{"formula": "Sr2MgB2O6", "sg": "C2/m", "xc": "PBEsol", "remark": "without LO-TO splitting", "highest zone-center phonon [cm⁻¹]": 1261}
{"formula": "WTiC2", "sg": "P-6m2", "xc": "r²SCAN", "remark": "without LO-TO splitting", "highest zone-center phonon [cm⁻¹]": 728}
{"formula": "ScGaAl2N4", "sg": "Pm", "case": "+1.5% biaxial strain parallel to (010)", "xc": "r²SCAN", "remark": "without LO-TO splitting", "highest zone-center phonon [cm⁻¹]": 720}
{"formula": "SrCaPI", "sg": "Pmm2", "xc": "PBEsol", "remark": "without LO-TO splitting", "highest zone-center phonon [cm⁻¹]": 295}
{"formula": "GeS", "case": "sheet", "xc": "PBEsol", "remark": "without LO-TO splitting", "highest zone-center phonon [cm⁻¹]": 331}
{"formula": "ordered Si0.5Ge0.5", "sg": "P3m1", "case": "pressurized to 2 GPa", "xc": "GFN1-xTB (tight binding)", "remark": "without LO-TO splitting", "highest zone-center phonon [cm⁻¹]": 450, "measured": "Si0.5Ge0.5 (diamond-type random alloy, Fd-3m): highest zone-centre phonon = 490 cm⁻¹ (film, 300 K, Raman scattering)"}
{"formula": "HgZnSeTe", "sg": "R3m", "xc": "LDA", "remark": "without LO-TO splitting", "highest zone-center phonon [cm⁻¹]": 182}
{"formula": "CuAu-I ordered In0.5Ga0.5As", "case": "pressurized to 1.5 GPa", "xc": "PET-MAD-S 1.6 (machine-learned potential)", "remark": "without LO-TO splitting", "highest zone-center phonon [cm⁻¹]": 245}